| formula | symmetry | system | method | remark | total magnetic moment per atom [μB/atom] | experimental value |
|---|---|---|---|---|---|---|
| V₄Mo₃Ni | P4/mmm, #123 | - | optB86b-vdW+SOC | - | 0.08 | - |
| InMn₄NiSe₈ | F4̄3m, #216 | - | PBEsol+SOC | - | 0.98 | - |
| Cr₂Te₂ClI | Pmm2, #25 | constrained to the Cr₂Se₂ClI lattice | TM | - | 1.01 | - |
| 2H-VTe2 | P63/mmc | - | rVV10 | - | 0.31 | - |
| PbFe2ZrO6 | R32 | on the lattice of PbAl2ZrO6 | DFT-r2SCAN | - | 0.95 | - |
| CuAl2-type iron distannide | - | [100]–[001] shear strain: +1.5% | DFT-PBEsol | - | 0.47 | - |
| RuNiCoGa | F4̄3m, #216 | - | r²SCAN-L | - | 0.66 | - |
| Pb₂CrReO₆ | Fm3̄m, #225 | - | vdW-DF2 | doubtful | 0.10 | - |
| europium diselenide (EuSe₂) | I4/mmm, #139 | - | DFT-r2SCAN | - | 2.12 | EuSe2 (tetragonal, I4/mcm): saturation moment per atom = 2.333 μB (single crystal, in a saturating field, 2 K, isothermal magnetisation) |
| Cr₃Au₅ | Cmmm, #65 | P = 2 GPa | DFT-HSE06 | not the ground state | 1.71 | - |
| Pt₂Cu₂Mn | R3̄m, #166 | constrained to the Pt₂Cu₂Al lattice | DFT-PBEsol | - | 0.73 | - |
| MnIrCoAl | P4/nmm, #129 | +1.6% strain applied along the [001] axis | DFT-r2SCAN | - | 1.18 | - |
| Mn₂CoS₂O₄ | Cm, #8 | -1.6% strain applied along the [010] axis | PBEsol+SOC | - | 0.58 | - |
| MgFeSn | P4/nmm, #129 | all spins aligned parallel | PBEsol+SOC | - | 0.73 | - |
| Ag₂MnSeO₆ | R3, #146 | - | LAK | - | 0.30 | - |
| MnFe₂Pt₂Pd₅ | P4mm, #99 | - | r²SCAN+rVV10 | - | 1.24 | - |